Simulation summary

PET-OMat-S (machine-learned potential) predicts that TiTaW2 (space group P4/mmm) has a formation energy from the elements of 0.00 eV/atom.
PBEsol predicts that B4 zinc oxide (under biaxial strain of +1% in the (0001) plane) has a polycrystalline shear modulus in the Voigt-Reuss-Hill approximation of 40.23 GPa, an E_VRH of 110.2 GPa, a stiffness matrix element C11 of 200.6 GPa, a stiffness matrix element C12 of 121.4 GPa and a stiffness matrix element C13 of 106.3 GPa. In experiments on unstrained ZnO (P63mc), the Young's modulus is 120 GPa (303 K) and the C11 is 210 GPa (single crystal). In experiments on unstrained ZnO (hexagonal, P63mc), the shear modulus is 45 GPa (polycrystal, 293 K). In experiments on unstrained ZnO (zincite, P63mc), the C12 is 121.1 GPa (single crystal, 298 K) and the C13 is 105.1 GPa (single crystal, 298 K).
PBE+D3 gives rock-salt cesium fluoride a direction-averaged hole mass mh (harmonic mean) of 2.190 m0.
PBEsol predicts that vacancy-ordered double perovskite cesium tin(IV) chloride has a theoretical bandgap energy of 2.61 eV. In experiments on it, the optical gap is 3.97 eV (cubic vacancy-ordered double perovskite, powder, UV-visible reflectance/absorption).